Simulation summary

With PBE+SOC, we obtain for wurtzite GaP (P6_3mc) a volume of 21.2 Å³ per atom. Measurements on GaP (F-43m) find a volume of 20.24 Å³/atom (diffraction).

With MACE-MPA-0 (machine-learned potential), we obtain for La3Zr3In2C2 (P-4m2) a volume of 23.1 Å³ per atom.

With MACE-MPA-0 (machine-learned potential), we obtain for alpha-Li3Sb a volume of 19.6 Å³ per atom. Experiment gives it a volume of 19.88 Å³/atom (diffraction).

Calculations on Sr2Mn2O5 (Pbam) (-1.5% biaxial strain in the (010) plane) with MACE-MPA-0 (machine-learned potential) (remark: not the ground state) yield a volume of 13.1 Å³ per atom. In experiments on unstrained Sr2Mn2O5 (Pbam), the volume is 12.58 Å³/atom (diffraction).

With r²SCAN, we obtain for Co2Pt3Si10 (I4/mmm) (at 3 GPa) a volume of 14.2 Å³ per atom.

With PET-OMat-S (machine-learned potential), we obtain for NiCoPtAl3 (P4mm) a volume of 12.8 Å³ per atom.

With PBE+D3(BJ), we obtain for TaSnS2Se2 (P3m1) a volume of 21.5 Å³ per atom.

Calculations on ordered MoS0.25Se1.75 (P3m1) (-1.6% biaxial strain in the (0001) plane) with GFN1-xTB (tight binding) (remark: doubtful: it relaxed to a cell whose proportions differ from the given one's by over 8%) yield a volume of 19.4 Å³ per atom.